## Sr2MoWO8 [I-4]
DFT-PBEsol results
static dielectric constant: 10

## LiCu2Si [Fm-3m, No. 225], on the lattice of LiCu2Ge
DFT-PBEsol results
density of states within about 0.2 eV of the Fermi level: 0.235 states/eV per atom
mean Fermi velocity: 10.43 10⁵ m/s

## AlB2N3 [I-4m2], +1% biaxial strain in the (100) plane
DFT-PBEsol results
mean electron effective mass: 0.43 electron masses

## Mg2TiSnO6 [R3]
rigid-ion Morse (force field) results
shear modulus (Hill average): 73.75 GPa
Young's modulus (Hill average): 191.1 GPa
highest zone-centre vibration of the computed cell: 772.4 cm⁻¹
energy of mixing from MgTiO3 and MgSnO3 in the R-3 structure: 1.548 meV/atom
Poisson's ratio (Hill average): 0.296
longitudinal speed of sound in a polycrystal: 7.358 km/s

## CuAu-ordered GaAlAs2 [P-4m2], +1.2% biaxial strain in the (110) plane
RPBE results
volume: 25 Å³ per atom

## B3N2P [I-4m2]
MACE-MPA-0+D3(BJ) (machine-learned potential) results
remark: doubtful: it relaxed to a cell whose proportions differ from the given one's by over 8%
lowest optical phonon at the zone centre (negative if imaginary): 247.2 cm⁻¹

## LiAl [Fd-3m, No. 227], on the lattice of LiZn
DFT-r2SCAN results
calculated band gap: 0.0 eV
expt.: unstrained LiAl (NaTl type, Fd-3m): band gap 0 eV (metallic, no gap)

## NaYSe2 [R-3m, No. 166], -2.4% biaxial strain in the (0001) plane, other dimensions held
HSE06@PBE results
calculated smallest direct gap: 3.588 eV

## AlBNP [P3m1, No. 156]
PET-OMAD-S (machine-learned potential) results
formation energy: -0.8 eV per atom

## PbTiSe3 [P4mm, No. 99]
DFT-PBEsol results
formation energy: -0.7 eV per atom

## phase III KNO3, at 4 GPa
DFT-PBEsol results
remark: without LO-TO splitting
highest zone-center phonon frequency: 1373 cm⁻¹

## CdZn2S3 [I-4m2, No. 119]
DFT-PBEsol results
static dielectric constant: 9

## Mo2CGe [P-6m2]
DFT-PBE results
formation energy: 0.0 eV per atom

## YGaN2 [P-4m2, No. 115], at 2.5 GPa
DFT-PBEsol results
remark: without LO-TO splitting
highest zone-center phonon frequency: 613 cm⁻¹

## rock-salt NaBr [Fm-3m]
DFT-PBEsol results
bulk modulus: 23 GPa
expt.: bulk modulus 19.9 GPa (298 K)

## ordered Ba0.75Ca0.25S [Pm-3m, No. 221]
DFT-PBEsol results
remark: doubtful: the cell and its end members may not have kept one structure
energy of mixing from CaS and BaS in the Fm-3m structure: 78.23 meV/atom

## KLaS2 [R-3m, No. 166]
GW (G₀W₀@PBE) results
calculated smallest direct gap: 4.405 eV

## cubic TiC
DFT (LDA) results
Poisson's ratio (Hill average): 0.218
longitudinal speed of sound in a polycrystal: 10.33 km/s
transverse speed of sound in a polycrystal: 6.204 km/s
elastic Debye temperature: 957.8 K
expt.: Poisson's ratio 0.199 (cubic, 293 K, polycrystal average from single-crystal data), longitudinal speed of sound 10.12 km/s (ceramic, ultrasonic pulse-echo), transverse speed of sound 6.1 km/s (ceramic, 96% dense, pulse-echo ultrasonic), Debye temperature 940 K (from elastic constants)

## Li2PtAl [F-43m, No. 216]
DFT-PBEsol results
bulk modulus: 92 GPa

## LaAg [Pm-3m, No. 221]
DFT-PBEsol results
density: 7.763 g/cm³
mean distance to the nearest neighbour: 3.249 Å
lattice constant a: 3.751 Å
mean distance from the Ag site to its 8 nearest neighbours: 3.249 Å
expt.: a = 3.78 Å (CsCl type, 298 K)

## A15 V3Ge
DFT (LDA) results
calculated band gap: 0.0 eV
expt.: band gap 0 eV (A15, a metal, no gap)

## cubic CdF2, +1.6% biaxial strain in the (001) plane
MS2 results
energy relative to the unstrained cell: 3.509 meV/atom
mean in-plane stress, positive in tension: 3.058 GPa

## TaTiMo [P3m1, No. 156], on the lattice of TaWMo
AM05 results
remark: doubtful
mean Fermi velocity: 3.188 10⁵ m/s

## SrAlGeH [P3m1, No. 156]
SevenNet-0 (machine-learned potential) results
volume: 20 Å³ per atom

## calcite (CaCO3)
DFT-PBE results
remark: doubtful
mean electron effective mass: 2.09 electron masses

## VWCN [R3m]
RPBE results
volume: 10 Å³ per atom

## C15 HfMo2
DFT-PBEsol results
density of states within about 0.2 eV of the Fermi level: 0.522 states/eV per atom
Drude plasma energy (mean over directions): 5.186 eV
resistivity times mean free path, ρλ (mean over directions): 11.46 10⁻¹⁶ Ω m²

## CrB-type NbB [Cmcm]
DFT-PBEsol results
density of states within about 0.2 eV of the Fermi level: 0.236 states/eV per atom
mean Fermi velocity: 5.930 10⁵ m/s
Drude plasma energy (mean over directions): 4.851 eV
resistivity times mean free path, ρλ (mean over directions): 14.06 10⁻¹⁶ Ω m²

## L10 AuCu [P4/mmm, No. 123], +1% biaxial strain in the (001) plane
DFT-PBEsol results
lowest optical phonon at the zone centre (negative if imaginary): 159.7 cm⁻¹

## AgCd [Pm-3m, No. 221], at 6 GPa
WC results
volume: 17 Å³ per atom
expt.: AgCd (Pm-3m) at ambient pressure: volume 18.46 Å³/atom (diffraction)

## ZrNbSi2 [R-3m, No. 166]
DFT-r2SCAN results
elastic Debye temperature: 416.4 K

## NaCl-type CaTe, -3% biaxial strain in the (111) plane
PET-OMAD-S (machine-learned potential) results
volume: 30 Å³ per atom
expt.: unstrained CaTe (Fm-3m): volume 31.93 Å³/atom (diffraction)